{"compound": "ordered AlSe0.5S0.5", "space_group": "#160", "method": "PBE+D3", "mean atomic volume [Å^3/atom]": 23}
{"compound": "RuNiSi2", "space_group": "P21", "system": "+2% biaxial strain in the (001) plane, other dimensions held", "method": "GGA-PBEsol", "E(ε) − E(0) [meV atom⁻¹]": 14.24, "average in-plane stress (tensile positive) [GPa]": 9.207}
{"compound": "CoCu", "space_group": "#166", "method": "WC", "density of electronic states g(E) within roughly 0.4 eV on either side of the Fermi level [states/eV per atom]": 0.984, "spin polarization P close to the Fermi level [%]": -63.30, "max. atomic spin moment ms [Bohr magnetons]": 1.553}
{"compound": "CsGaTe2", "space_group": "#15", "system": "(010) in-plane biaxial strain of -2%", "method": "HSE06@PBE", "calculated band-gap energy [eV]": 2.2}
{"compound": "Ca3PCl3 perovskite", "method": "PET-MAD-S 1.6 (machine-learned potential)", "mean atomic volume [Å^3/atom]": 26, "expt.": "volume 26.22 Å³/atom (diffraction)"}
{"compound": "In2SeS", "space_group": "R3m", "method": "r2SCAN+rVV10", "mean atomic volume [Å^3/atom]": 28}
{"compound": "hexagonal InGaO3", "space_group": "#194", "method": "GGA-PBEsol", "electron band mass [m_0]": 0.19}
{"compound": "2H-SnS2", "space_group": "P-3m1", "system": "-0.5% uniaxial strain along [1-100]", "method": "HSE", "calculated lowest direct bandgap [eV]": 2.454, "expt.": "unstrained SnS2 (CdI2 type, P-3m1): smallest direct gap 2.88 eV (single crystal, forbidden direct transitions, optical absorption)"}
{"compound": "InSb", "space_group": "#123", "system": "under 1.5 GPa pressure", "method": "r²SCAN", "density of electronic states g(E) within roughly 0.2 eV on either side of the Fermi level [states/eV per atom]": 0.495, "mean Fermi speed [10⁵ m/s]": 11.18}
{"compound": "Ga5AlP6", "space_group": "#8", "system": "-2% uniaxial strain parallel to [010]", "method": "GGA-PBE", "unit-cell parameter a [Å]": 12.93, "cell parameter along the b axis [Å]": 3.816, "unit-cell edge length c [Å]": 11.10, "mass per unit volume [g/cm3]": 3.769, "average nearest-neighbor distance [Å]": 2.368, "shortest P–X distance (X in the first shell) [Å]": 2.364}
{"compound": "AlB7N8", "space_group": "#187", "method": "rev-vdW-DF2", "remark": "doubtful: it includes the strain energy of another functional's geometry", "formation enthalpy [eV per atom]": -1.0}
{"compound": "PdCu7In4", "space_group": "#164", "method": "PET-OMat-S (machine-learned potential)", "mean atomic volume [Å^3/atom]": 15}
{"compound": "TiC3O8", "space_group": "#5", "method": "GGA-PBEsol", "remark": "doubtful", "orientationally averaged effective hole mass (harmonic average) [m_0]": 3.221}
{"compound": "TiSi2O6", "space_group": "#21", "system": "+4.5% shear, axes [001] and [100]", "method": "rigid-ion Morse (force field)", "E(ε) − E(0) [meV atom⁻¹]": 1.718, "shearing stress (τ) [GPa]": 0.943}
{"compound": "GaAlPAs", "space_group": "#156", "system": "(0001) in-plane biaxial strain of +1%", "method": "GGA-PBEsol", "remark": "doubtful", "total (electronic + ionic) dielectric constant": 13}
{"compound": "HfTiCo3GeSi3", "space_group": "#6", "system": "+6.75% shear, axes [010] and [001]", "method": "WC", "calculated band-gap energy [eV]": 0.0}
{"compound": "rutile (TiO2)", "system": "under 4.5 GPa pressure", "method": "PBEsol+U", "mean atomic volume [Å^3/atom]": 10, "expt.": "TiO2 (P42/mnm) at ambient pressure: volume 10.38 Å³/atom (diffraction)"}
{"compound": "KAuTe5", "space_group": "#72", "method": "r2SCAN+D3(BJ)", "remark": "doubtful: it includes the strain energy of another functional's geometry", "formation enthalpy [eV per atom]": -0.3}
{"compound": "Ga2Al3P4As", "space_group": "#160", "method": "PET-MAD-S 1.6 (machine-learned potential)", "remark": "without LO-TO splitting", "ω_max(Γ) [cm^-1]": 474}
{"compound": "Sc2PCl2Br", "space_group": "#10", "method": "PBE+D3(BJ)", "formation enthalpy [eV per atom]": -1.6}
{"compound": "ZnHgSTe", "space_group": "#160", "method": "Stillinger-Weber (force field)", "shear modulus (VRH average) [GPa]": 23.82, "Hill-averaged Young's modulus [GPa]": 63.66, "C11 [GPa]": 99.97, "C12 [GPa]": 49.97, "C13 [GPa]": 45.31, "C33 [GPa]": 102.2}
{"compound": "ordered W0.5Mo0.5", "space_group": "#65", "system": "under 6 GPa pressure", "method": "EAM (force field)", "mean atomic volume [Å^3/atom]": 16}
{"compound": "ScCdInC2", "space_group": "P-4m2", "method": "PET-OMAD-S (machine-learned potential)", "softest optical mode frequency at q = 0 (negative if unstable) [cm^-1]": -36.96}
{"compound": "NaSnN", "space_group": "#186", "method": "GGA-PBEsol", "total (electronic + ionic) dielectric constant": 14}